Calculated properties

tetragonal SrSnO3
functional: DFT (PBE)
cell volume per atom: 13.7 Å³ per atom
measured: SrSnO3 (Pnma): volume = 13.13 Å³/atom (diffraction)

Si7Ge4Sn3 (Cm, #8), +3.6% (010) biaxial strain
functional: GFN1-xTB (tight binding)
cell volume per atom: 25.6 Å³ per atom

La2RuAlO6 (P4/mmm, #123)
functional: PET-OMat-S (machine-learned potential)
cell volume per atom: 11.8 Å³ per atom

Mg3CdZn2O6 (Cm, #8), -1.2% (001) biaxial strain
functional: PBEsol+D3
cell volume per atom: 12.4 Å³ per atom

VSi (Cmmm)
functional: PET-OMAD-S (machine-learned potential)
cell volume per atom: 12.6 Å³ per atom

orthorhombic MgGeN2 (Pna21), -1% biaxial strain in the (001) plane
functional: DFT-LDA
cell volume per atom: 11.3 Å³ per atom

Ta2PbS6 (C2/m, #12)
functional: PBE+D3(BJ)
cell volume per atom: 19.8 Å³ per atom

Cd4Se2STe (Pmm2, #25), -3% [100] uniaxial strain
functional: PET-OMAD-S (machine-learned potential)
cell volume per atom: 28.3 Å³ per atom

Ni2Sn3O8 (C2, #5)
functional: PBE+U
cell volume per atom: 12.5 Å³ per atom

PbSi2C2Sn (P3m1, #156)
functional: rev-vdW-DF2
cell volume per atom: 16.7 Å³ per atom

SnPtS4 (P-3m1)
functional: r²SCAN+rVV10
cell volume per atom: 21.0 Å³ per atom

GeSc2Se2Te2 (Pmm2, #25), -0.75% (010) biaxial strain
functional: SevenNet-0 (machine-learned potential)
cell volume per atom: 26.6 Å³ per atom